{"compound": "As1 F6 K1", "space_group": "C2/m", "method": "DFT (PBEsol)", "calculated band gap [eV]": 5.47}
{"compound": "full-Heusler TiFe2Si", "system": "(110) face, film thickness 8.0 Å", "method": "HSE03", "calculated band gap [eV]": 0.00, "lab value": "TiFe2Si (full Heusler L2_1, Fm-3m): band gap = 0.4 eV (film, 300 K, optical absorption)"}
{"compound": "Ga1 In3 S6", "space_group": "P1", "method": "DFT (r2SCAN)", "calculated band gap [eV]": 1.65}
{"compound": "Ac1 As1 O1 Zn1", "space_group": "P4/nmm", "system": "(100) face, film thickness 8.3 Å", "method": "HSEsol", "calculated band gap [eV]": 1.70}
{"compound": "Cd1 Na2 S4 Sn1", "space_group": "I-4", "system": "(100) face, film thickness 9.7 Å", "method": "sX-LDA", "calculated band gap [eV]": 2.51}
{"compound": "Nb1 S2", "space_group": "Cmcm", "method": "rVV10", "calculated band gap [eV]": 0.00, "lab value": "Nb1 S2 (P63/mmc): band gap = 0 eV (a metal, no gap)"}
{"compound": "In4P3As", "space_group": "P3m1", "system": "(11-20) surface, 8.4 Å film", "method": "HISS", "calculated band gap [eV]": 2.37}
{"compound": "Ga2 Hf6 Pd1", "space_group": "P-62m", "system": "(10-10) face, film thickness 13.5 Å", "method": "hybrid DFT (HSE06)", "calculated band gap [eV]": 0.00}
{"compound": "In5 Sn1", "space_group": "R32", "system": "(10-10) face, film thickness 6.6 Å", "method": "HSEsol", "calculated band gap [eV]": 0.00}
{"compound": "Co2 Ge1 Zn1", "space_group": "P4/mmm", "system": "(110) face, film thickness 4.0 Å", "method": "hybrid DFT (HSE06)", "calculated band gap [eV]": 0.00}
{"compound": "Al3 V2", "space_group": "P4132", "system": "(001) face, film thickness 6.6 Å", "method": "r2SCAN+D3(BJ)-ATM", "calculated band gap [eV]": 0.00}
{"compound": "PdNi5Te4Se4", "space_group": "Imm2", "method": "hybrid DFT (HSE06)", "calculated band gap [eV]": 0.00}